Q: What does DFT (PBE) give for a Hg₂PBr(112̄0) slab [R3m] (6.5 Å film)?
A: The electron affinity is 3.9 eV.

Q: What does DFT (PBEsol) give for a Ba₂Sn(010) slab [Pnma] (11.1 Å film)?
A: The ionization energy is 2.5 eV.

Task: estimate the hybrid DFT (HSE06) result for LiInF₄ [Cmmm].
Answer: theoretical band gap 6.6 eV

Task: estimate the DFT (PBEsol) result for a GeSi₃(100) slab [C2/m] (12.7 Å film, hydrogen-capped).
Answer: electron affinity 3.9 eV

Q: What does DFT (PBE) give for SrPd₂PAs [P4mm]?
A: The lattice constant a is 4.268 Å and the lattice constant c is 5.373 Å.

Q: What does DFT (PBE) give for a ScV₄N₅(101) slab [P4/mmm] (8.5 Å film) (remark: doubtful: the cells may differ in a second way, such as a distortion that only some of them made, so their differences needn't come from the stated change)?
A: The mean distance to the nearest neighbour is 1.857 Å, the distance between the film's outermost nuclei is 5.931 Å and the shortest distance between two atoms is 1.781 Å.

Task: estimate the DFT (r2SCAN) result for a RuCoGeSi(100) slab [P2₁] (13.9 Å film).
Answer: density of states within about 0.2 eV of the Fermi level 0.380 states/eV per atom, spin polarisation near the Fermi level -3.90 % and largest spin moment on one atom 1.021 μB

Task: estimate the PET-MAD-S 1.6 (machine-learned potential) result for the (10-10) surface of hcp Al [P63/mmc] (9.8 Å film).
Answer: surface energy 1.0 J/m²
As measured, Al (Fm-3m) has a mean surface energy of 1.08 J/m² (polycrystal).

Q: What does DFT (PBE) give for OsRhAl₂ [Fm3̄m]?
A: The density of states within about 0.2 eV of the Fermi level is 0.308 states/eV per atom and the mean Fermi velocity is 8.197 10⁵ m/s.

Task: estimate the PBE+rVV10L result for the (001) surface of PdSe2 [Pa-3] (12.5 Å film).
Answer: work function 5.0 eV
When PdSe2 (puckered pentagonal layered, Pbca) is measured, the work function is 4.88 eV (film, 20 layers, Kelvin probe force microscopy).

Task: estimate the DFT (PBEsol) result for HfMoAs₄ [Cm].
Answer: volume 18 Å³ per atom

Task: estimate the DFT (PBEsol) result for the point defect Sb_{Ge} in CdGe₂I₆ [P3̄m1] (1 in 8) (remark: doubtful: the moment doesn't fit the electron count, so bands are partly filled on this k-mesh).
Answer: net spin moment of the cell 0.620 μB and largest spin moment on one atom 0.165 μB

Q: What does DFT (PBE) give for a FeCoMnNi(110) slab [P4mm] (6.1 Å film)?
A: The mean distance to the nearest neighbour is 2.420 Å, the distance between the film's outermost nuclei is 4.234 Å and the shortest distance between two atoms is 2.338 Å.

Task: estimate the DFT-LDA result for the (010) surface of Ga2AsP [Cm] (11.7 Å film).
Answer: electron affinity 4.2 eV

Task: estimate the PBE0@PBE result for the neutral point defect Ptᵢ in KPt₂S₃ [R3̄m] (24-atom cell).
Answer: theoretical widest gap near the Fermi level 2.368 eV and theoretical gap between filled and empty levels 2.368 eV

Task: estimate the DFT (PBEsol) result for the (100) surface of SnSi2CGe2 [I-4m2] (3.7 Å film) (remark: doubtful).
Answer: density of states within about 0.2 eV of the Fermi level 0.100 states/eV per atom

Q: What does rVV10 give for Ge4STeSe2 [Pm]?
A: The shear modulus (Hill average) is 13.23 GPa, the Young's modulus (Hill average) is 34.10 GPa, the highest zone-centre vibration of the computed cell is 274.6 cm⁻¹ and the Poisson's ratio (Hill average) is 0.289.

Q: What does DFT (PBEsol) give for a neutral Te vacancy in ZnTe [F-43m] (32-atom cell, Te-rich)?
A: The formation energy is 3.1 eV.

Task: estimate the DFT (PBEsol) result for an orthorhombic palladium monogermanide(010) slab (5.4 Å film) (remark: doubtful: it includes the strain energy of another functional's geometry).
Answer: surface energy 1.2 J/m²

Task: estimate the PBE+D3(BJ) result for a two-dimensional crystal of Ce₂TeI₂ [R3̄m] (1 layer).
Answer: magnetic moment 0.5 μB per atom

Task: estimate the DFT (PBEsol) result for the point defect Se_{As} (site 2 of 2) in In₂Ga₅P₅As₂ [R3m] (25% Se).
Answer: theoretical gap between filled and empty levels 0.000 eV

Task: estimate the HSE06@PBE result for an In₂PAs(110) slab [I4̄2d] (6.3 Å film).
Answer: theoretical band gap 1.0 eV

Task: estimate the HSE06@PBE result for a tetragonal barium peroxide(001) slab [I4/mmm] (13.7 Å film).
Answer: electron affinity 1.7 eV

Task: estimate the DFT (PBE) result for La4Ag8MgIn3 [Pm-3m].
Answer: density of states within about 0.4 eV of the Fermi level 0.554 states/eV per atom and highest zone-centre vibration of the computed cell 175.6 cm⁻¹